Calculations on S$_3$V$_2$ in #167 with HISS yield a calculated electronic band gap of 0.00 eV.

Calculations on ZrAgAl2 in P4/mmm with LDA yield a calculated electronic band gap of 0.00 eV.

With HSE, we obtain for Ag$_2$O$_5$Sc$_2$Se$_2$Sr$_3$ in #139 a calculated electronic band gap of 2.34 eV. Measurements on it find a band gap of 2.4 eV (polycrystal, 295 K, diffuse reflectance).

With r2SCANh, we obtain for ordered Ge$_{0.75}$Si$_{0.25}$O$_2$ in #65 a calculated electronic band gap of 4.10 eV.

With LDA, we obtain for CdO$_3$Sn in #11 a calculated electronic band gap of 0.76 eV. Experiment gives CdO3Sn (perovskite) a band gap of 3.0 eV.

Calculations on Ag$_5$Pt in #10 with optB88-vdW yield a calculated electronic band gap of 0.00 eV.

With DD-PBE0, we obtain for K$_2$Se$_4$TlV in #121 a calculated electronic band gap of 2.46 eV.

With HSE, we obtain for CeFeGe3 in I4mm (+2% uniaxial strain along [001]) a calculated electronic band gap of 0.00 eV. Experiment gives unstrained CeFeGe3 (I4mm) a band gap of 0 eV (a metal, no gap).

With HSE, we obtain for Hf$_3$MoN$_6$W$_2$ in #155 a calculated electronic band gap of 0.00 eV.

Calculations on MgO$_4$W in #88 with HSE yield a calculated electronic band gap of 4.54 eV. When MgO4W (wolframite, P2/c) is measured, the band gap is 4.06 eV (direct, optical absorption).

With HSE, we obtain for Pd7In in I4/mmm (+3% uniaxial strain along [100], other dimensions held) a calculated electronic band gap of 0.00 eV.

Calculations on Ag$_2$Cl$_6$InNa in #146 with optB88-vdW yield a calculated electronic band gap of 1.85 eV.